When Al3As2Sb (space group #44) is calculated with DFT-LDA (remark: without LO-TO splitting), the highest optical phonon frequency at Γ is 359 cm^-1.
We ran DFT (PBEsol) on MgPb2S2Se (space group #164) (remark: without LO-TO splitting) and found that its highest optical phonon frequency at Γ is 245 cm^-1.
When TiSiO4 (space group Cmmm) is calculated with PET-MAD-S 1.6 (machine-learned potential) (remark: without LO-TO splitting), the highest optical phonon frequency at Γ is 867 cm^-1.
We ran MACE-MPA-0 (machine-learned potential) on ordered Sc0.5In0.5N (space group #123) (+2.25% shear strain between [100] and [001]) (remark: without LO-TO splitting) and found that its highest optical phonon frequency at Γ is 466 cm^-1.
When Ca3CTe (space group #221) is calculated with PET-MAD-S 1.6 (machine-learned potential) (remark: without LO-TO splitting), the highest optical phonon frequency at Γ is 363 cm^-1.
We ran rev-vdW-DF2 on B2NP (space group #164) (remark: without LO-TO splitting) and found that its highest optical phonon frequency at Γ is 729 cm^-1.
We ran AM05 on rock-salt InN (space group #225) (remark: without LO-TO splitting) and found that its highest optical phonon frequency at Γ is 270 cm^-1. As measured, InN (F-43m) has a highest zone-centre phonon of 457 cm⁻¹ (film, Raman scattering).
When ordered AlP0.5Sb0.5 (space group #160) (+1.6% biaxial strain in the (0001) plane) is calculated with PET-MAD-S 1.6 (machine-learned potential) (remark: without LO-TO splitting), the highest optical phonon frequency at Γ is 403 cm^-1.
We ran rev-vdW-DF2 on CsCl-type OsHf (-1% biaxial strain in the (111) plane) (remark: without LO-TO splitting) and found that its highest optical phonon frequency at Γ is 161 cm^-1.
We ran DFT (PBEsol) on AgLi2 (space group #191) (remark: without LO-TO splitting) and found that its highest optical phonon frequency at Γ is 408 cm^-1.
When Sb2S3 (space group R-3m) (+2.4% biaxial strain in the (0001) plane) is calculated with PET-OMat-S+D3(BJ) (machine-learned potential) (remark: without LO-TO splitting), the highest optical phonon frequency at Γ is 268 cm^-1.
When Os (space group P63/mmc) (+2.25% biaxial strain in the (0001) plane, other dimensions held) is calculated with r2SCAN meta-GGA (remark: without LO-TO splitting), the highest optical phonon frequency at Γ is 208 cm^-1.
When Ba2ZrSnO6 (space group P4/mmm) is calculated with MACE-MPA-0 (machine-learned potential) (remark: without LO-TO splitting), the highest optical phonon frequency at Γ is 662 cm^-1.
When Cs2NaInCl6 (space group Fm-3m) is calculated with DFT (PBE) (remark: without LO-TO splitting), the highest optical phonon frequency at Γ is 268 cm^-1. As measured, it has a highest zone-centre phonon of 294.6 cm⁻¹ (single crystal, Raman spectroscopy).
When RhMoAl2 (space group P4/mmm) is calculated with DFT (PBE) (remark: without LO-TO splitting), the highest optical phonon frequency at Γ is 380 cm^-1.
When ordered In0.6Ga0.2Al0.2N (space group #160) is calculated with MACE-MPA-0+D3(BJ) (machine-learned potential) (remark: without LO-TO splitting), the highest optical phonon frequency at Γ is 761 cm^-1.
When CdCl2-type NiCl2 is calculated with MACE-MPA-0+D3(BJ) (machine-learned potential) (remark: without LO-TO splitting), the highest optical phonon frequency at Γ is 254 cm^-1.
We ran DFT (PBE) on ScCuTe2 (space group P3m1) (+1% uniaxial strain along [11-20]) (remark: without LO-TO splitting) and found that its highest optical phonon frequency at Γ is 217 cm^-1.
When Al3Rh (space group #123) is calculated with DFT (PBE) (remark: without LO-TO splitting), the highest optical phonon frequency at Γ is 301 cm^-1.
We ran PET-OMAD-S (machine-learned potential) on In3Al2NP4 (space group R3m) (remark: without LO-TO splitting) and found that its highest optical phonon frequency at Γ is 684 cm^-1.
We ran SevenNet-0+D3(BJ) (machine-learned potential) on ordered InGa0.5Al0.5O3 (space group #146) (remark: without LO-TO splitting) and found that its highest optical phonon frequency at Γ is 636 cm^-1.
When Ir2GaPb (space group P-6m2) is calculated with PET-OMAD-S (machine-learned potential) (remark: without LO-TO splitting), the highest optical phonon frequency at Γ is 183 cm^-1.
We ran PET-MAD-S 1.6+D3(BJ) (machine-learned potential) on Sb2Se2Te (space group #166) (+1% biaxial strain in the (0001) plane) (remark: without LO-TO splitting) and found that its highest optical phonon frequency at Γ is 202 cm^-1.
When SnMgN2 (space group #156) (on the lattice of MgGeN2) is calculated with r2SCAN meta-GGA (remark: without LO-TO splitting), the highest optical phonon frequency at Γ is 784 cm^-1.
We ran PET-MAD-S 1.6 (machine-learned potential) on AlLiK4F8 (space group #12) (remark: without LO-TO splitting) and found that its highest optical phonon frequency at Γ is 669 cm^-1.
We ran DFT (PBE) on GaCuAsCl (space group #24) (remark: without LO-TO splitting) and found that its highest optical phonon frequency at Γ is 291 cm^-1.
When CuLi2Sb (space group #216) is calculated with WC (remark: without LO-TO splitting), the highest optical phonon frequency at Γ is 377 cm^-1.
We ran PET-OMat-S (machine-learned potential) on Zr4Ta2CN5 (space group #156) (remark: without LO-TO splitting) and found that its highest optical phonon frequency at Γ is 561 cm^-1.
We ran WC on rock-salt ScS (space group #225) (-1% biaxial strain in the (001) plane) (remark: without LO-TO splitting) and found that its highest optical phonon frequency at Γ is 342 cm^-1.
We ran DFT (PBE) on YSc2N3 (space group #139) (remark: without LO-TO splitting) and found that its highest optical phonon frequency at Γ is 577 cm^-1.
When ordered Mg0.5Cd0.5Se0.75Te0.25 (space group #156) (+3.6% biaxial strain in the (0001) plane, other dimensions held) is calculated with DFT (PBE) (remark: without LO-TO splitting), the highest optical phonon frequency at Γ is 274 cm^-1.
We ran DFT (PBEsol) on MgGaInO4 (space group #160) (-3% biaxial strain in the (0001) plane) (remark: without LO-TO splitting) and found that its highest optical phonon frequency at Γ is 650 cm^-1.